Ni3Au4 [I4/mmm], spins ferromagnetic; mBEEF (remark: doubtful: it includes the strain energy of another functional's geometry); formation energy: 0.05 eV/atom
Br₄Cl₂KLiTe [#5]; vdW-DF-cx; electron effective mass: 1.08 m_e
In₅Sn₂ [#12], +1.5% uniaxial strain along [100], other dimensions held; PBEsol (remark: doubtful); density of states within about 0.2 eV of the Fermi level: 0.452 states/eV per atom
Ag₉Cu [#12], at 16 GPa; EAM (force field); volume: 14.9 Å³/atom
CoPt₇ [#225]; PET-OMat-S (machine-learned potential); formation energy: -0.03 eV/atom
Mn₃P [#82], -0.8% uniaxial strain along [001]; r2SCAN (remark: doubtful); volume: 12.9 Å³/atom [lab value: unstrained Mn3P (I-4): volume 12.13 Å³/atom (diffraction)]
C4Cl3CoO4Ge [R3]; r2SCAN+D3(BJ); computed band gap: 3.31 eV
AlCu₅Hg₂ [#139]; TM (remark: doubtful: the cell isn't fully relaxed); density of states within about 0.2 eV of the Fermi level: 0.257 states/eV per atom
bct tin [#139]; SevenNet-l3i5 (machine-learned potential); bulk modulus: 45 GPa [lab value: bulk modulus 56.65 GPa (body-centered tetragonal, high-pressure phase, extrapolated to zero pressure, diamond anvil XRD)]
nickel diselenide [#12]; PBEsol; volume: 17.2 Å³/atom [lab value: NiSe2 (Pa-3): volume 17.67 Å³/atom (diffraction)]
Na4BaAs2 [R-3m], +2% biaxial strain in the (10-10) plane; r2SCAN; electron effective mass: 0.13 m_e
CdSSbTl [#160]; PBEsol; bulk modulus: 44 GPa
GaPSi [#160]; PBEsol; elastic constant C13: 37.07 GPa; elastic constant C33: 193.0 GPa; elastic constant C44: 46.28 GPa; Poisson's ratio (Hill average): 0.236; Vickers hardness (empirical estimate): 8.352 GPa; longitudinal speed of sound in a polycrystal: 6.716 km/s
TaRuFeAl [F-43m]; r2SCAN+rVV10; volume: 13.6 Å³/atom
AlAsIn₄P₄ [#160]; PBEsol; volume: 24.9 Å³/atom
S₆Se₄Sn₃V₂ [#156], +3% uniaxial strain along [11-20]; rev-vdW-DF2; computed band gap: 0.00 eV
Ag₃Pt₄W [#139]; EAM (force field); volume: 15.8 Å³/atom
GaInP₂ [#156]; optB88-vdW; lowest optical phonon at the zone centre (negative if imaginary): 59.04 cm⁻¹
C₅H₁₃Cl₃N₂Cd [#4]; rVV10; electron effective mass: 1.25 m_e
GaGePt₆ [#121], -0.8% biaxial strain in the (001) plane; HSE06; computed band gap: 0.00 eV
FeSn2 [I4/mcm], +4.5% shear strain between [100] and [001]; r2SCAN+SOC; magnetic moment: 0.61 μB/atom
Co₂Ga₂HfIr₂Ti [#115]; HISS; computed band gap: 0.00 eV
β-tellurium trioxide, +2.25% shear strain between [1-100] and [11-20]; HSE06; computed band gap: 2.98 eV [lab value: unstrained TeO3 (VF3-type rhombohedral (phase I, beta-TeO3), R-3c): band gap 3.25 eV (powder)]
GaNaTe₂ [#66]; PET-MAD-S 1.6 (machine-learned potential); formation energy: -0.66 eV/atom